Calculations on As1 In3 P2 (P3m1) with HSE06 yield a computed band gap of 0.83 eV. With PET-OMAD-S (machine-learned potential), we obtain for Cu1 In1 (Pm-3m) an average volume per atom of 16.7 Å3/atom. With r2SCAN, we obtain for La1 O6 Rb1 Sr1 W1 (F-43m) (remark: doubtful) a hole conductivity effective mass (directional harmonic mean) of 2.102 m₀. With PBEsol, we obtain for O4 Ru1 W1 (Cmmm) ((010) in-plane biaxial strain of +1%) a lattice parameter along the a axis of 6.825 Å, a b lattice parameter of 6.804 Å, a cell length c of 2.807 Å, a mass density of 8.891 g/cm3, an average nearest-neighbor distance of 1.964 Å and a shortest Ru–neighbor distance in the first coordination shell of 1.989 Å. With PBE, we obtain for Au1 C2 Ga1 Mn6 (P4/mmm) ((100) in-plane biaxial strain of +0.5%) a computed band gap of 0.00 eV. With LDA, we obtain for ordered NiGe0.375Si0.625 (Pm) (remark: doubtful: it includes the strain energy of another functional's geometry) a formation enthalpy of -0.44 eV atom⁻¹. Calculations on O8 Ta1 W2 (Amm2) (+0.8% uniaxial deformation along [010]) with PET-OMat-S (machine-learned potential) yield an average volume per atom of 12.3 Å3/atom. Calculations on In3GaP3As (Pmm2) (+2.4% biaxial strain in the (001) plane, other dimensions held) with HSE06@PBE yield a computed band gap of 0.90 eV. With r2SCAN, we obtain for C1 Si1 W2 (R-3m) (P = 4.5 GPa) an average volume per atom of 12.4 Å3/atom. Calculations on Fe4 P1 (Pm-3m) with LDA yield a formation enthalpy of 0.50 eV atom⁻¹. Calculations on GaSe (gallium(II) selenide) (I4/mcm) (-1.2% uniaxial deformation along [110]) with PBEsol yield an average volume per atom of 22.0 Å3/atom. As measured, unstrained GaSe (P63/mmc) has a volume of 24.24 Å³/atom (diffraction). Calculations on Cu1 F4 In1 (Cmmm) (applied [010]–[100] shear of +5.4%) with PBE yield an average nearest-neighbor distance of 2.145 Å, a shortest Cu–neighbor distance in the first coordination shell of 2.155 Å and a first-shell Cu bond distance (max.) of 2.398 Å. Calculations on F3 Hg1 Rb1 (Pm-3m) (under biaxial strain of +3% in the (001) plane, other dimensions fixed) with CHGNet 0.3.0 (machine-learned potential) yield a ΔE vs. the undeformed cell of 9.925 meV per atom and a half-trace of the in-plane stress tensor (compression negative) of 2.609 GPa. Calculations on CdCoO2 (P4/mmm) with PBE (remark: not the ground state) yield a magnetic moment per atom of 0.75 μ_B/atom. With r²SCAN+rVV10, we obtain for CrSe2 (chromium diselenide) (Pa-3) a magnetic moment per atom of 0.72 μ_B/atom. With PBEsol, we obtain for LiNbO3 (LN) (C2/m) ((001) in-plane biaxial strain of +1%) (remark: doubtful) an electron effective mass m* of 3.32 m₀. Calculations on L10 iron palladium (P4/mmm) (spin polarization neglected) with LDA yield an average volume per atom of 12.0 Å3/atom. Calculations on GaP (gallium(III) phosphide) (F-43m) (using the InP cell parameters) with RPBE yield a K0 of 17 GPa. In the lab, unstrained GaP (cubic, F-43m) shows a bulk modulus of 89 GPa. Calculations on SiO2 (silicon dioxide) (Pna21) with non-SCC DFTB (tight binding) yield an average volume per atom of 13.9 Å3/atom. Measurements on SiO2 (P3221) find a volume of 12.56 Å³/atom (diffraction). With PBE0@PBE, we obtain for Ca1 O2 Zn1 (P3m1) ((0001) in-plane biaxial strain of -1%) a computed band gap of 4.85 eV. Calculations on a sheet of MoS2 with LDA yield an ionisation energy of 6.16 eV. With SevenNet-l3i5+D3(BJ) (machine-learned potential), we obtain for ordered In0.2Ga0.6Al0.2N (Cm) a formation enthalpy of -0.65 eV atom⁻¹. With PBE, we obtain for ordered Cd0.75Zn0.25Se0.5Te0.5 (Cm) (-1% uniaxial deformation along [001]) an average volume per atom of 31.0 Å3/atom. Calculations on Pt1 Ru5 (P-6m2) ((0001) in-plane biaxial strain of +0.75%) with PET-OMAD-S (machine-learned potential) yield a ΔE vs. the undeformed cell of 2.707 meV per atom and a half-trace of the in-plane stress tensor (compression negative) of 4.146 GPa.